| Crystal | Space group | System | Method | Remark | Result | experiment |
|---|---|---|---|---|---|---|
| Mo2SSe3 | - | sheet, +2.25% biaxial strain in its plane | LDA | - | lowest optical phonon at the zone centre (negative if imaginary) 111.5 cm⁻¹ | - |
| monoclinic ScBiO₃ | Cm, monoclinic | - | GGA-PBE | - | formation energy -2.2 eV per atom | - |
| trigonal ReWS₃Te | P3m1, trigonal | - | MACE-MPA-0 (machine-learned potential) | doubtful: it includes the strain energy of another functional's geometry | formation energy -0.3 eV per atom | - |
| cubic NiAuCuAl | F4̄3m, cubic | - | GGA-PBE | - | formation energy -0.2 eV per atom | - |
| monoclinic ordered Mg₀.₂₅Cd₀.₂₅Zn₀.₅O | Pm, monoclinic | - | MACE-MPA-0 (machine-learned potential) | - | volume 13 Å³ per atom | - |
| tetragonal Ni₃Ag₃Sn₂ | P4̄m2, tetragonal | -3% (110) biaxial strain, out-of-plane dimension fixed | PET-OMat-S (machine-learned potential) | - | energy relative to the unstrained cell 23.09 meV/atom; mean in-plane stress, positive in tension -8.455 GPa | - |
| Zn3WS6 | Fm-3m | - | GGA-PBE | - | formation energy 0.2 eV per atom | - |
| trigonal ordered Cd₀.₅Zn₀.₅S₀.₇₅Se₀.₂₅ | P3m1, trigonal | +3% isotropic strain within the (0001) plane | GGA-PBEsol | - | calculated band gap 1.1 eV | - |
| cubic Te (tellurium) | Pm3̄m, cubic | - | LDA | - | volume 31 Å³ per atom | Te (P3121): volume = 33.94 Å³/atom (diffraction) |
| Al2CO | Ima2 | - | BLYP | doubtful: it includes the strain energy of another functional's geometry | energy relative to the R3m order -70.92 meV/atom | - |
| monoclinic ordered TiS₀.₂₅Se₁.₅Te₀.₂₅ | Pm, monoclinic | - | PBE+D3(BJ) | - | mean distance from the Ti site to its 6 nearest neighbours 2.572 Å | - |
| AgAl5Se8 | F-43m | - | WC | doubtful: the gap is so narrow that the bands may be inverted | mean electron effective mass 0.08 electron masses | - |
| Bi3Te2Se | P3m1 | - | PET-OMat-S+D3(BJ) (machine-learned potential) | without LO-TO splitting | highest zone-center phonon frequency 155 cm⁻¹ | - |
| tetragonal YPd₂B₂C (yttrium palladium borocarbide) | I4/mmm, tetragonal | - | GGA-PBEsol | - | resistivity times mean free path, ρλ (along c) 9.694 10⁻¹⁶ Ω m² | - |
| rock-salt AgCl | Fm-3m | -0.8% uniaxial strain along [001] | B3PW91 | - | calculated band gap 2.2 eV | unstrained AgCl (Fm-3m): band gap = 3.25 eV |
| trigonal ordered W₀.₅Mo₀.₅SeTe | P3m1, trigonal | at 1.5 GPa | optB88-vdW | - | calculated band gap 0.6 eV | - |
| tetragonal La₂Mn₃AuSi₄ | P4̄m2, tetragonal | +1.5% (001) biaxial strain, out-of-plane dimension fixed | LDA | doubtful | density of states within about 0.2 eV of the Fermi level 0.848 states/eV per atom; largest spin moment on one atom 2.706 μB; energy relative to the unstrained cell 5.750 meV/atom | - |
| orthorhombic AgGa₃ | Cmmm, orthorhombic | - | GGA-PBE | - | density of states within about 0.2 eV of the Fermi level 0.354 states/eV per atom; mean Fermi velocity 11.34 10⁵ m/s | - |
| 6H-silicon carbide | P6₃mc, hexagonal | initial symmetry P63mc | HSEsol | - | calculated band gap 2.9 eV | band gap = 3.03 eV (6H, 0 K, indirect) |
| trigonal PdPtTe₂ | P3̄m1, trigonal | - | GGA-PBE | - | volume 22 Å³ per atom | - |
| monoclinic AgZn₂InSe₄ | Cm, monoclinic | - | r²SCAN | - | formation energy -0.7 eV per atom | - |
| trigonal Mg₃PSb | P3m1, trigonal | at 2 GPa | GGA-PBEsol | - | lattice constant a 4.306 Å; lattice constant c 6.752 Å; density 3.456 g/cm³; mean distance to the nearest neighbour 2.669 Å | - |
| TaNbP2 | Imm2 | Imm2 order with 17% unlike pairs | SevenNet-0 (machine-learned potential) | - | formation energy -0.9 eV per atom | - |
| tetragonal MgCu₂PbTe₄ | I4̄, tetragonal | - | GGA-PBE | - | density 5.686 g/cm³; mean distance to the nearest neighbour 2.675 Å; lattice constant a 6.327 Å; lattice constant c 12.68 Å; mean distance from the Pb site to its 4 nearest neighbours 2.989 Å | - |
| orthorhombic AgAu₂Sn | Pmm2, orthorhombic | - | GGA-PBEsol | - | density 14.04 g/cm³; mean distance to the nearest neighbour 2.900 Å; lattice constant a 4.860 Å; lattice constant b 5.835 Å; lattice constant c 5.177 Å; mean distance from the Au site to its 12 nearest neighbours 2.961 Å | - |
| Ga2LuAlO6 | R3 | +2% uniaxial strain along [0001], other dimensions held | GGA-PBE | - | mean distance to the nearest neighbour 1.966 Å; shortest distance from Lu to its first shell of neighbours 2.158 Å; longest distance from Lu to its first shell of neighbours 2.342 Å | - |
| Ga2AlAs3 | Imm2 | - | revPBE | - | mean electron effective mass 0.07 electron masses | - |
| tetragonal ordered Ba₀.₅Sr₀.₅TiO₃ | P4/mmm, tetragonal | uniaxial strain ∥ [110]: +1% | MACE-MPA-0 (machine-learned potential) | - | volume 13 Å³ per atom | - |
| hexagonal ReMoO₆ | P6/mmm, hexagonal | - | GGA-PBE | doubtful | energy relative to the Cmmm order 9.366 meV/atom | - |
| monoclinic InGaAlP₃ | Cm, monoclinic | - | GGA-PBE | doubtful: it includes the strain energy of another functional's geometry | formation energy -0.4 eV per atom | - |
| B-tantala | - | +2.4% (001) biaxial strain, out-of-plane dimension fixed | r²SCAN | doubtful | mean electron effective mass 1.32 electron masses | - |
| LiCl | P63mc | - | PET-OMat-S (machine-learned potential) | - | elastic constant C44 9.10 GPa | - |